With HSE, we obtain for Pd3Cd2 in No. 139 a V/N of 16.7 Å^3/atom.
With GGA-PBEsol, we obtain for Zr5Pt3 in No. 115 a calculated Eg of 0.00 eV. In experiments on Zr5Pt3 (P63/mcm), the band gap is 0 eV (a metal, no gap).